Simulation summary

Compound  Symmetry  System  Method  Remark  Result  expt.
SrPt2  Fd-3m  neutral Pt vacancy, 24-atom cell, Pt-rich  PBEsol  -  formation energy 2.16 eV  -
3C-SiC  F-43m  -  PET-OMat-S+D3(BJ) (machine-learned potential)  -  atomic volume 10.3 A^3/atom  volume 10.35 Å³/atom (diffraction)
Cu2NiSnSe4  I-4  Al substituting for Sn, 1 in 4  PET-OMat-S (machine-learned potential)  -  ΔE_sub -0.95 eV  -
MoSe2 (molybdenum(IV) selenide)  -  neutral Se antisite on the Mo site in a sheet, 36-atom host supercell  PBEsol  -  height difference Δz between the highest and lowest atoms 3.450 Å; average displacement of first-nearest-neighbor atoms away from the defect site 0.124 Å; largest atomic shift in the host crystal 0.204 Å  -
Al4 Sr1  -  (100) film, thickness ≈ 9 Å, Ba substituted for the outermost Sr  PBE+D4  -  WF 3.53 eV  -
Al4 Co3 Ni1  Im-3m, cubic  Mn-for-Ni substitution, 1-in-4 replacement  optB88-vdW  -  electronic DOS in a window of about ±0.4 eV centered on the Fermi energy 0.568 states/eV per atom; spin polarization ratio near the Fermi energy 8.32 %; total magnetic moment per cell 1.455 μ_B; maximum site-projected spin moment 0.172 μ_B  -
S4 Se2 Sn3 Te2 Ti1  C2/m, monoclinic  -  LDA  -  calculated E_gap 0.00 eV  -
B20 CoSi  P213  -  PBE  -  a-axis length 4.430 Å; crystal density 6.646 g/cm³; average nearest-neighbor distance 2.316 Å; average distance from Si to its 13 nearest neighbors 2.544 Å  a = 4.447 Å (FeSi type (B20), X-ray diffraction), density 6.506 g/cm³ (FeSi type)
Al1 N2 Sc1  Pmmn, orthorhombic  -  LDA  doubtful: it includes the strain energy of another functional's geometry  E_form -1.86 eV atom⁻¹  -
Al4 La1 O12 Y3  Im-3m, cubic  -  PBE  doubtful: it includes the strain energy of another functional's geometry  E_form -3.22 eV atom⁻¹  -
As1 Li6 Sb1  R-3m, rhombohedral  neutral Sb-site vacancy, 32-atom cell, μi = μi(pure element)  LDA  -  formation energy 3.73 eV  -
Mg1 O2 Zn1  P3m1, trigonal  (11-20) slab, film 4.9 angstroms in thickness  HSE06@PBE  -  E_vac − E_VBM 7.15 eV  -
K1 N2 Na1 Pb1  P-4m2, tetragonal  -  PET-MAD-S 1.6 (machine-learned potential)  -  atomic volume 21.0 A^3/atom  -
Mg3 O4 Zn1  Pmmm, orthorhombic  neutral O-site vacancy (site 2 of 3), 32-atom cell, μi = μi(pure element)  MACE-MPA-0 (machine-learned potential)  -  formation energy 5.94 eV  -
rutile CrO2  P42/mnm  (100) surface, 11.1 Å film  PBE  -  net spin moment 0.67 μB per atom  -
PtNiGeSi  P21/m  -  PBE  -  electronic DOS in a window of about ±0.2 eV centered on the Fermi energy 0.371 states/eV per atom  -
rocksalt yttrium monoselenide  Fm-3m, cubic  (001) slab, film 17.1 angstroms in thickness  PBE  -  electronic DOS in a window of about ±0.2 eV centered on the Fermi energy 0.450 states/eV per atom  -
Al8 In1 N12 Sc1 Y2  Cm, monoclinic  -  LDA  doubtful: it includes the strain energy of another functional's geometry  E_mix (ref. YScAl4N6 and YInAl4N6, both Cm) -1.696 meV per atom  -
Br1 Cl1 K2 O6  R3m, rhombohedral  -  r²SCAN+D3(BJ)-ATM  -  atomic volume 16.2 A^3/atom  -
rocksalt columbium carbide  Fm-3m, cubic  Cl-for-C substitution, 6.25% Cl-doped  LDA  -  electronic DOS in a window of about ±0.4 eV centered on the Fermi energy 0.335 states/eV per atom  -
SiGeO4  Cmmm  (100) surface, 9.2 Å film  rigid-ion Morse (force field)  -  surface formation energy 2.07 J/m^2  -
Ge1 Ru2 Si1  P21, monoclinic  (001) slab, film 14.3 angstroms in thickness  PBEsol  -  WF 4.64 eV  -
S1 Se3 Sn2  P21/m, monoclinic  sheet, thickness 1 layer  r²SCAN+D3(BJ)  -  E_form -0.39 eV atom⁻¹  -
TiS2 (titanium disulphide)  P-3m1, trigonal  sheet, number of layers: 2  PBE+D3(BJ)  -  average nearest-neighbor distance 2.411 Å; height difference Δz between the highest and lowest atoms 8.460 Å; average interlayer spacing 5.589 Å  -
Ge5 Si5 Ta2 W3  Cm, monoclinic  -  PBEsol  -  a-axis length 8.098 Å; lattice parameter b 4.644 Å; unit-cell parameter c 12.26 Å  -
Al1 As1 B1 Sb1  R3m, rhombohedral  (11-20) slab, film 5.8 angstroms in thickness  r2SCAN  -  WF 5.13 eV  -
Li2N2S3O3  C2  -  MACE-MPA-0 (machine-learned potential)  -  atomic volume 14.1 A^3/atom  -
Mo1 S4 W1  Pmma, orthorhombic  Nb-for-Mo substitution, 1-in-4 replacement  optB88-vdW  doubtful: it includes the strain energy of another functional's geometry  ΔE_sub -0.50 eV  -
Al2 As2 In3 P3  Cm, monoclinic  (010) slab, film 4.1 angstroms in thickness  PBE  -  conduction band minimum below the vacuum level 3.49 eV  -
O5 Sn1 Zn4  I-4, tetragonal  -  SevenNet-l3i5 (machine-learned potential)  -  atomic volume 13.7 A^3/atom  -
O12 Si3 Ti1 Zr2  P2, monoclinic  -  SCAN  -  effective mass of electrons 2.09 m_0  -
WVS3Se  P3m1  neutral Se vacancy, 24-atom cell, from the pure elements  PBE+D3(BJ)  -  formation energy 2.79 eV  -